Simulation summary

At the DFT-PBE level, HfTiN in Pmn21, orthorhombic (+2.4% uniaxial strain along [010]) shows a volume of 14.1 Å³ per atom.

According to DFT-PBE, ordered Si0.5Ge0.25Sn0.25 in P-4m2, tetragonal (-1.5% biaxial strain in the (001) plane) has a volume of 24.4 Å³ per atom.

At the DFT-PBE level, LiCo6P4 in P-6m2, hexagonal (+1.5% biaxial strain in the (10-10) plane) shows a volume of 11.4 Å³ per atom.

According to revPBE, Sr4As2O in I4/mmm (-1.5% uniaxial strain along [110]) has a volume of 28.6 Å³ per atom.

According to DFT-PBEsol, Sr2SnTiO6 in Pmm2, orthorhombic has a volume of 12.7 Å³ per atom.

At the MACE-MPA-0 (machine-learned potential) level, CdZrO3 in R3c, rhombohedral (-3% uniaxial strain along [1-100]) shows a volume of 13.4 Å³ per atom.

According to SevenNet-0 (machine-learned potential), ordered ZnSn0.5Ge0.5O3 in R3, rhombohedral (+1% biaxial strain in the (0001) plane) has a volume of 10.9 Å³ per atom.

According to GFN1-xTB (tight binding), Ga2AlPAs2 in I-4m2, tetragonal has a volume of 22.7 Å³ per atom.

At the DFT-PBEsol level, Ba2CuS3 in P-6, hexagonal shows a volume of 33.4 Å³ per atom.

At the PET-MAD-S 1.6 (machine-learned potential) level, SnGeO4 in Cmmm (+3% uniaxial strain along [100]) shows a volume of 10.9 Å³ per atom.

At the DFT-PBEsol level, ordered Hg0.2Zn0.8S0.6Se0.4 in Cm, monoclinic shows a volume of 21.6 Å³ per atom.

At the DFT-r2SCAN level, Ga2AlSbAs2 in Cm, monoclinic (+1% biaxial strain in the (001) plane) shows a volume of 25.1 Å³ per atom.

At the PBE+D3(BJ) level, BiSbSeTe2 in R3m shows a volume of 30.7 Å³ per atom.

At the DFT-r2SCAN level, Mg3FeB8 in Cmmm, orthorhombic (+1% biaxial strain in the (001) plane) (remark: doubtful) shows a volume of 9.2 Å³ per atom.

When CuSe (P63/mmc) is measured, the volume is 19.31 Å³/atom (diffraction). According to DFT-r2SCAN, CuSe in Fm-3m, cubic has a volume of 16.6 Å³ per atom.

At the DFT-PBE level, TbNdNi2Cd8 in Cmmm shows a volume of 21.7 Å³ per atom.

At the DFT-PBEsol level, ordered FeSn0.5Si0.5 in P-6m2, hexagonal (at 6 GPa) shows a volume of 14.2 Å³ per atom.

At the SevenNet-0 (machine-learned potential) level, Hf4CN2 in Cmme (-0.8% biaxial strain in the (001) plane) shows a volume of 13.7 Å³ per atom.

At the r2SCAN+rVV10 level, In2AlAsSb2 in P3m1, trigonal shows a volume of 30.7 Å³ per atom.

In the lab, MgSO4 (Cmcm) shows a volume of 11.03 Å³/atom (300 K, diffraction). According to DFT-PBE, alpha-MgSO4 has a volume of 11.5 Å³ per atom.

According to DFT-PBE, NiAl2In in P2/m, monoclinic (-1.2% biaxial strain in the (001) plane) has a volume of 16.7 Å³ per atom.

Experiment gives Ni3Sn2S2 (R-3m) a volume of 16.25 Å³/atom (diffraction). At the MACE-MPA-0 (machine-learned potential) level, shandite-type Ni3Sn2S2 in R-3m, rhombohedral shows a volume of 16.4 Å³ per atom.

At the MACE-MPA-0 (machine-learned potential) level, In2NAs in R3m (-0.8% biaxial strain in the (0001) plane) shows a volume of 22.1 Å³ per atom.

At the DFT-PBEsol level, AgLiCu2Te2 in P-3m1 shows a volume of 18.6 Å³ per atom.

At the vdW-DF-C09 level, Ba2ZrSnO6 in P4/mmm, tetragonal shows a volume of 14.6 Å³ per atom.

According to DFT-PBE, GaAl2PAs2 in P3m1, trigonal has a volume of 22.7 Å³ per atom.

Experiment gives CdSe (P63mc) a volume of 28.05 Å³/atom (diffraction). According to DFT-PBEsol, CdSe in P3121 has a volume of 24.5 Å³ per atom.

According to r2SCAN+rVV10, NiO8ICl in R3, rhombohedral has a volume of 13.7 Å³ per atom.

According to PET-OMat-S (machine-learned potential), Hf2Ti3CN4 in C2/m, monoclinic (+1% biaxial strain in the (100) plane) has a volume of 10.9 Å³ per atom.

According to DFT-r2SCAN, La2LuAl3O9 in Cmmm, orthorhombic (at 3 GPa) has a volume of 10.3 Å³ per atom.

At the MACE-MPA-0 (machine-learned potential) level, CuSn4 in Ccce (-3% biaxial strain in the (010) plane) shows a volume of 24.0 Å³ per atom.

At the rigid-ion Morse (force field) level, MgZn2O3 in Imm2, orthorhombic (+1.6% biaxial strain in the (001) plane) shows a volume of 11.9 Å³ per atom.